lithium metagermanate (Li<sub>2</sub>GeO<sub>3</sub>) [C2/c, #15]; r²SCAN; lattice thermal conductivity along the most conductive direction at 300 K (BTE, r2SCAN) 7.36 W/m-K
(021) HoIrSi<sub>2</sub> surface [Cmcm, #63]; r²SCAN; WF 3.4 eV
HgIn<sub>4</sub>Te<sub>3</sub> [I4/mcm, #140]; r2SCAN+rVV10; shear modulus μ 15 GPa; elastic modulus (E) 39 GPa
YPtSb [F-43m]; r²SCAN; lattice thermal conductivity along the most conductive direction at 300 K (BTE, r2SCAN) 4.18 W/m-K; lattice thermal conductivity enhancement on isotopic purification at 300 K (r2SCAN) 0.3 %
pseudobrookite cobalt dititanate; r2SCAN+U with independent particles and r2SCAN+U's gap, at 589 nm; birefringence Δn at 589 nm for a photon energy below the direct gap 0.157; real part of the refractive index at 589 nm (provided the direct gap exceeds the photon energy) 2.46
CrB-type PrGa; r2SCAN, from the optical spectrum; plasma frequency of the conduction electrons 2.94 eV
CaHgO2 [R-3m], temperature: 300, mass of: Ca, mass: 175.0; Boltzmann equation in the hybrid HSE06, with Ca's mass set to 175; orientationally averaged κ<sub>ph</sub> at T = 300 K from the BTE with HSE06 force constants and an artificial mass for one element 14.72 W/m-K; largest principal value of the HSE06 BTE lattice thermal conductivity tensor at 300 K after mass substitution on one element 22.62 W/m-K; HSE06 Boltzmann-transport lattice thermal conductivity κ<sub>l</sub> along the poorest-conducting direction at 300 K after mass substitution on one element 10.77 W/m-K; HSE06 BTE anisotropy factor of κ<sub>lat</sub> (max/min over directions) at T = 300 K with the mass of one atomic species changed 2.10; directionally averaged lattice thermal conductivity of the isotopically pure crystal at 300 K from the Boltzmann transport equation using HSE06, with an altered atomic mass for one element 15.23 W/m-K; HSE06-BTE average phonon linewidth normalized by frequency at 300 K with mass substitution on one element 1.89 %
Cd(C<sub>6</sub>H<sub>6</sub>PO<sub>2</sub>)Cl·H<sub>2</sub>O [C2/c, #15]; r2SCAN+rVV10; calculated band-gap energy 4.0 eV
Al<sub>6</sub>C<sub>3</sub>N<sub>2</sub> [R-3m, #166]; r²SCAN; density 3.04 g/cc; energy relative to competing phases 101 meV/atom; energy of cohesion 5.54 eV atom⁻¹ [lab value: density = 3.04 g/cm³]
brizziite (sodium antimonate); r²SCAN; atomic volume 13 Å³ per atom [lab value: volume = 12.92 Å³/atom (diffraction)]
1T-titanium diselenide; GGA-PBEsol; ΔH<sub>f</sub> -1.1 eV atom⁻¹
Gd<sub>2</sub>HgO<sub>4</sub> [P-3m1, #164]; Slack's formula on r2SCAN's elastic constants; Slack-model lattice thermal conductivity κ<sub>L</sub> at 300 K 0.3 W/m-K